Simulation summary

| compound | space group | system | method | remark | result | lab value |
|---|---|---|---|---|---|---|
| LaYNiCu | F-43m | (110) surface, 9.8 Å film | MS1 | - | calculated bandgap energy 0.00 eV | - |
| Zn2PdCaGe | Imm2, orthorhombic | (100) slab, 4.1 Å thin film | DFT (r2SCAN) | doubtful | average DOS within approximately ±0.2 eV of the Fermi level 0.539 states/eV per atom | - |
| barium digermanide | P6/mmm, hexagonal | - | DFT (r2SCAN) | - | cell volume per atom 28.3 Å³ per atom | BaGe2 (I41/amd): volume 27.93 Å³/atom (diffraction) |
| PNO | P32 | As substituting for P, 1 in 18 | hybrid DFT (HSE06) | - | lattice parameter a 4.751 Å; unit cell dimension c 5.249 Å; ⟨d⟩ from the doped site to its 4 NNs 1.708 Å; ΔV/V (per-atom volumes) 0.893 % | - |
| Sn4Au4Cu3In | C2/m, monoclinic | - | DFT-PBEsol | without LO-TO splitting | highest phonon wavenumber at q = 0 (without LO–TO splitting) 185 cm⁻¹ | - |
| GaIn2N3 | R3, rhombohedral | point defect Ge_Ga (site 2 of 2), 1 in every 8 substituted | hybrid DFT (HSE06) | - | calculated widest band gap in the vicinity of the Fermi level 1.025 eV; calculated occupied-unoccupied gap 0.000 eV | - |
| Zr4NbC5 | R-3m | - | PET-OMAD-S (machine-learned potential) | - | bulk modulus B_0 230 GPa | - |
| Mg2Pd3Sn3 | P63/mcm | Li substituting for Mg, 1 in 8 | PET-MAD-S 1.6 (machine-learned potential) | - | energy of substitution -0.16 eV | - |
| ZnSnAsSb | Cc | (010) surface, 4.3 Å film | HISS+SOC | - | calculated bandgap energy 1.32 eV | - |
| Ge4Si | I41/amd | (101) surface, 11.8 Å film, hydrogen-capped | hybrid DFT (HSE06) | - | electron affinity 3.23 eV | - |
| InIr2Mg | P4/mmm, tetragonal | neutral point defect Mg_Ir, 32-atom supercell, elemental reference states | hybrid DFT (HSE06) | doubtful: it includes the strain energy of another functional's geometry | defect formation enthalpy ΔH_f 0.19 eV | - |
| MnHf2Ba3O9 | P-3m1, trigonal | neutral point defect Cu_i, 30 atoms per supercell | DFT (r2SCAN) | - | calculated widest band gap in the vicinity of the Fermi level 1.158 eV; calculated occupied-unoccupied gap 0.528 eV | - |